Computed values

PBE gives the Sn_In defect (site 2 of 2) in indium gallium aluminum nitride (In2GaAlN4) (space group I-4, tetragonal) (1 in 8) a calculated widest DOS gap near the Fermi level EF of 0.891 eV and a calculated E_LUMO − E_HOMO of 0.000 eV.
rev-vdW-DF2 gives the Li_Ge defect in alpha-germanium monosulfide (6.25% Li) a calculated widest DOS gap near the Fermi level EF of 1.234 eV and a calculated E_LUMO − E_HOMO of 0.000 eV. As measured, undoped GeS (Pnma) has a band gap of 1.59 eV (single crystal, room-temperature absorption).
PBEsol gives a neutral Mg vacancy in MgCd2ZnO4 (space group Amm2) (32-atom cell) (remark: doubtful: the moment doesn't fit the electron count, so bands are partly filled on this k-mesh) a calculated widest DOS gap near the Fermi level EF of 0.282 eV and a calculated E_LUMO − E_HOMO of 0.000 eV.
vdW-DF-C09 predicts that Y2PF3 (space group Cmmm, orthorhombic) has a calculated widest DOS gap near the Fermi level EF of 0.765 eV and a calculated E_LUMO − E_HOMO of 0.765 eV.
HSE06 predicts that rock-salt SrS (space group Fm-3m) has a calculated widest DOS gap near the Fermi level EF of 3.477 eV and a calculated E_LUMO − E_HOMO of 3.477 eV. In the lab, it shows a band gap of 4.1 eV (298 K).
r2SCAN gives the neutral V_Sr defect (8-fold site) in strontium gallium phosphide (Sr3GaP3) (space group Cmce, orthorhombic) (28-atom cell) a calculated widest DOS gap near the Fermi level EF of 0.974 eV and a calculated E_LUMO − E_HOMO of 0.000 eV.
HSE06@PBE gives aluminum gallium arsenide (Al3GaAs4) (space group P-43m, cubic) a calculated widest DOS gap near the Fermi level EF of 1.815 eV and a calculated E_LUMO − E_HOMO of 1.815 eV. Experimentally, Ga0.25Al0.75As (alloy, F-43m) has a band gap of 2.0 eV (300 K, indirect, Schottky barrier photoresponse).
r2SCAN predicts that a free-standing 2D crystal of tungsten disulfide has a calculated widest DOS gap near the Fermi level EF of 1.937 eV and a calculated E_LUMO − E_HOMO of 1.937 eV.